Calculated properties

Q: What does DD-RSH-CAM give for PdLiKCl6 (P312) (-1.6% biaxial strain in the (11-20) plane)?
A: The computed VBM–CBM gap is 4.17 eV.

Task: estimate the DFT-HSE06 result for GaNbO4 (gallium niobate) (P21212) (on the lattice of AlNbO4).
Answer: computed VBM–CBM gap 3.72 eV

Q: What does DFT (LDA) give for SnInS3 (P-31m)?
A: The computed VBM–CBM gap is 0.15 eV.

Q: What does PBEsol+D3(BJ)-ATM give for AgAuCl6 (R-3) (-1% biaxial strain in the (0001) plane)?
A: The computed VBM–CBM gap is 0.21 eV.

In experiments on unstrained ZrSiO4 (body-centred tetragonal, I41/amd), the band gap is 6.5 eV (approximate experimental value).
Task: estimate the TPSSh result for zircon-type ZrSiO4 (+2% biaxial strain in the (110) plane).
Answer: computed VBM–CBM gap 5.70 eV

Task: estimate the DFT-HSE06 result for rock-salt tin monophosphide.
Answer: computed VBM–CBM gap 0.00 eV

Task: estimate the DFT-PBEsol result for Al6P3As2Sb (Pmm2) (on the lattice of Ga6P3As2Sb).
Answer: computed VBM–CBM gap 0.64 eV

Q: What does DFT-HSE06 give for YLaO2 (R-3m)?
A: The computed VBM–CBM gap is 0.00 eV.

Task: estimate the DFT (LDA) result for HfNb2Mo (P4/mmm) (+1.5% shear strain between [001] and [100]).
Answer: computed VBM–CBM gap 0.00 eV

Task: estimate the DFT-HSE06 result for WLaBaNaO6 (F-43m).
Answer: computed VBM–CBM gap 3.93 eV

Q: What does HSE12s give for Al4Ga3InLa2 (Amm2) (+1.6% uniaxial strain along [001], other dimensions held)?
A: The computed VBM–CBM gap is 0.00 eV.

Q: What does SOGGA11 give for HgCd3Se2STe (Cm)?
A: The computed VBM–CBM gap is 1.00 eV.

Task: estimate the DFT-PBEsol result for Sn2Ru2LaCa (P4mm) (+4.5% biaxial strain in the (001) plane, other dimensions held).
Answer: computed VBM–CBM gap 0.00 eV

Task: estimate the HISS result for TaW3Nb2 (Cmm2).
Answer: computed VBM–CBM gap 0.00 eV

Q: What does HISS give for CuAgMnSiTe4 (I-4)?
A: The computed VBM–CBM gap is 1.68 eV.

In the lab, SrCu2O2 (I41/amd) shows a band gap of 3.3 eV (tetragonal, direct).
Q: What does AM05 give for SrCu2O2 (I41/amd)?
A: The computed VBM–CBM gap is 1.78 eV.

Q: What does DFT-r2SCAN give for NiW2 (Cmmm) (on the lattice of W2Mo)?
A: The computed VBM–CBM gap is 0.00 eV.

As measured, CuAlTe2 (I-42d) has a band gap of 2.06 eV.
Q: What does M11 give for CuAlTe2 (I-42d)?
A: The computed VBM–CBM gap is 6.52 eV.

Task: estimate the HLE17 result for TiVS2Te2 (P-6m2) (on the lattice of TiMoS2Te2).
Answer: computed VBM–CBM gap 0.00 eV

Task: estimate the optB88-vdW result for ZnMg2O3 (Immm) (at 4 GPa).
Answer: computed VBM–CBM gap 3.00 eV

When WS2 (P63/mmc) at ambient pressure is measured, the band gap is 1.4 eV (bulk, indirect).
Q: What does rev-vdW-DF2 give for 2H-WS2 (P63/mmc) (at 4.5 GPa)?
A: The computed VBM–CBM gap is 0.69 eV.

Q: What does HSEsol give for BiHgBaNa (F-43m)?
A: The computed VBM–CBM gap is 1.03 eV.

Q: What does DFT-HSE06 give for SnIn5 (C2)?
A: The computed VBM–CBM gap is 0.00 eV.

Q: What does DFT-HSE06 give for ordered PbS0.25Se0.75 (R3m)?
A: The computed VBM–CBM gap is 1.37 eV.